Be2Ge2AsP3 (space group C2) / HSE / calculated least direct gap: 1.81 eV / calculated band gap with spin-orbit coupling: 1.44 eV
CuMgO2 (space group Cmme) / r²SCAN / bulk modulus: 161 GPa
MnZr3(P2O7)4 (space group P1), (100) face / r²SCAN (remark: may be polar) / surface energy: 0.85 J/m2
Nb3Mo7 (space group C2/m), (20-1) surface / r2SCAN+rVV10 / surface energy: 3.56 J/m2
Mn2Co3Si (space group P-3m1), neutral Co vacancy, Co-rich / r²SCAN / formation energy: 2.04 eV
ZnGa2GeN4 (space group Pmn21) / the study of doping limits (r2SCAN, against HSE06's band edges) / p-type doping limit above the valence-band top: 1.79 eV / n-type doping limit below the conduction-band bottom: 0.46 eV
K2ZnBr3Cl (space group P21/m) / r2SCAN+rVV10 / magnetic moment: 0.00 μB/atom
chalcopyrite CGSe / HSE06+D3 / volume: 21.2 Å³/atom [expt.: volume 21.76 Å³/atom (293 K, diffraction)]
MgZnSn2As4 (space group I-4), Ti on Sn's site / the study of a defect (r2SCAN+rVV10, against HSE06's band edges) / defect's formation energy in mid-gap, under the growth that favours it: 1.33 eV / defect's formation energy in mid-gap on its cheapest site, under the growth that favours it: 1.33 eV
WAl31Bi16P16 (space group C2) / r2SCANh / volume: 25.4 Å³/atom
NdAgSn (space group P63mc), (20-23) face / r2SCAN+rVV10 / surface energy: 1.34 J/m2
Sb8Se3S9 (space group P-1) / HSE06+D3 / calculated least direct gap: 1.63 eV / calculated band gap with spin-orbit coupling: 1.53 eV / density: 5.28 g/cm³ / energy above competing phases: 3 meV/atom